Calculated properties

| Formula | Space group | Case | Functional | Remark | Result | measured |
|---|---|---|---|---|---|---|
| rhombohedral As2Te3 | - | Nb_Te center (6-fold site), 1 out of 21 | r²SCAN+rVV10 | doubtful: it includes the strain energy of another functional's geometry | substitution energy E_sub 0.9 eV | - |
| Hf3MoRu2 | P4/mmm | (110)-oriented surface, slab thickness = 9.1 Å | MACE-MPA-0 (machine-learned potential) | - | γ_surf 2.1 J/m^2 | - |
| Cd2HgO3 | R-3m | (10-10)-oriented surface, slab thickness = 5.9 Å | SevenNet-l3i5 (machine-learned potential) | - | γ_surf 0.5 J/m^2 | - |
| Ra2LuMoO6 | Fm-3m | (110) surface, 11.8 Å film | MGGAC | - | DOS within ~0.2 eV of EF 0.549 states/eV per atom | - |
| Ca4Rh2Zn3 | C2/m | (001) surface, 13.1 Å film | SG4 | doubtful: it includes the strain energy of another functional's geometry | γ_surf 0.6 J/m^2 | - |
| ordered WS1.5Se0.5 | P2/m | - | DFT (r2SCAN) | doubtful: it includes the strain energy of another functional's geometry | formation enthalpy -0.8 eV per atom | - |
| Cs2S | Pnma | - | DD-RSH-CAM | - | calculated maximum gap around the Fermi energy 4.121 eV; calculated energy of the lowest unoccupied state relative to the highest occupied state 4.121 eV | - |
| Sr2Cu | I4/mcm | (100) surface, 11.4 Å film | DFT (PBEsol) | doubtful: the cells may differ in a second way, such as a distortion that only some of them made, so their differences needn't come from the stated change | γ_surf 0.4 J/m^2 | - |
| Ga3Al3NAs5 | Pm | neutral Ga_Al center (next to 1 N), cell size N_atoms = 24 | DFT (PBEsol) | - | DOS within ~0.4 eV of EF 0.035 states/eV per atom | - |
| YRuSi | P4/nmm | Ti_Ru center, 1 out of 8 | DFT (r2SCAN) | - | cell parameter a 4.186 Å; c-axis length 6.611 Å; ⟨dNN⟩ (dopant site, 4-fold coordination) 2.555 Å; change in cell volume per atom 0.637 % | - |
| SrCd2Ge2 | I4/mmm | - | DFT (PBEsol) | - | DOS within ~0.2 eV of EF 0.408 states/eV per atom | - |
| ordered Zn0.5Cd0.5O2 | P2_1/c | - | DFT (PBEsol) | - | K0 138 GPa | - |
| PtAu3 | - | (110)-oriented film, approx. thickness: 8 Å, orientation: {100} (parent cubic basis) | hybrid DFT (HSE06) | - | DOS within ~0.2 eV of EF 0.252 states/eV per atom | - |
| La2NiAl4Ge2 | I4/mmm | Sr substituting for La, 1 in 8 | PET-OMAD-S (machine-learned potential) | - | substitution energy E_sub 0.5 eV | - |
| In3As2Sb | Cmc21 | (110) surface, 4.3 Å film | HISS | - | ionisation energy 5.8 eV | - |
| Ca3LaAl8 | R3m | neutral v_Al center (site 2 of 4), cell size N_atoms = 48 | r²SCAN-L | - | DOS within ~0.4 eV of EF 0.515 states/eV per atom | - |
| AgCuIn4 | Cccm | Pd substituting for Cu, 1 in 6 | DFT (PBEsol) | doubtful | substitution energy E_sub -1.3 eV | - |
| ordered Cd0.25Mg0.5Zn0.25Te | Pmm2 | - | optB88-vdW | doubtful: it includes the strain energy of another functional's geometry | energy of mixing ΔE_mix (reference states: CdZn3Te4 and CdMg3Te4, both in space group Pmm2) 5.634 meV atom⁻¹ | - |
| ScZr2Fe | Pnma | - | DFT (PBEsol) | - | K0 101 GPa | - |
| BaCoTe2O8 | C2/m | (100)-oriented surface, slab thickness = 8.4 Å | hybrid DFT (HSE06) | - | ionisation energy 7.1 eV | - |
| CaPtPdGa2 | P4/nmm | neutral Ga_Ca center, cell size N_atoms = 30 | hybrid DFT (HSE06) | - | DOS within ~0.4 eV of EF 0.332 states/eV per atom | - |
| In3GaPSb3 | R3m | neutral Sb vacancy (next to 1 Ga and 3 In), 32-atom cell | r²SCAN+SOC | - | DOS within ~0.4 eV of EF 0.139 states/eV per atom | - |
| ordered Hf0.5Zr0.5Cr2 | F-43m | neutral Zr_Hf center, relative to the pure elements, supercell of 24 atoms | PET-OMat-S (machine-learned potential) | - | ΔEf 0.2 eV | - |
| LaIrRhSb2 | P4/nmm | - | SevenNet-l3i5 (machine-learned potential) | - | formation enthalpy -0.8 eV per atom | - |
| HfPtGe | Pnma | - | DFT (r2SCAN) | - | cell parameter a 6.623 Å; length of lattice vector b 3.959 Å; c-axis length 7.656 Å; mass density 14.76 g/cm^3; average nearest-neighbor distance 2.585 Å; mean Hf–neighbor distance (15 nearest neighbors) 3.079 Å | a = 6.604, b = 3.952, c = 7.63 Å (X-ray diffraction, on the paper's own axes) |
| Zr4Co | Ibam | (010) surface, 6.3 Å film | hybrid DFT (HSE06) | doubtful: it includes the strain energy of another functional's geometry | γ_surf 1.7 J/m^2 | - |
| ordered Ba0.5Sr0.5PdZn | P-3m1 | In_Zn center, 1 out of 8 | DFT (PBEsol) | - | DOS within ~0.4 eV of EF 0.437 states/eV per atom | - |
| HgB4O7 | Pmn2_1 | neutral v_Hg center, cell size N_atoms = 48 | MS0 | - | net spin magnetic moment per cell 1.999 μB; largest on-site spin moment 0.413 μB | - |
| Ni2SeS3 | - | sheet | HSEsol | - | calculated maximum gap around the Fermi energy 0.704 eV; calculated energy of the lowest unoccupied state relative to the highest occupied state 0.704 eV | - |
| ordered BaTeSe0.5S1.5 | Amm2 | - | DFT (LDA) | - | DOS within ~0.4 eV of EF 0.249 states/eV per atom | - |
| Sc4PSe2S | P2/m | neutral P-on-Se antisite (site 1 of 2), 32-atom cell | rMS-RPBEl | - | DOS within ~0.4 eV of EF 0.429 states/eV per atom | - |
| ordered In0.5Ga0.5Se0.875Te0.125 | Pm | Pb_In center (site 1 of 4), 1 out of 8 | GAM | doubtful: it includes the strain energy of another functional's geometry | substitution energy E_sub 1.0 eV | - |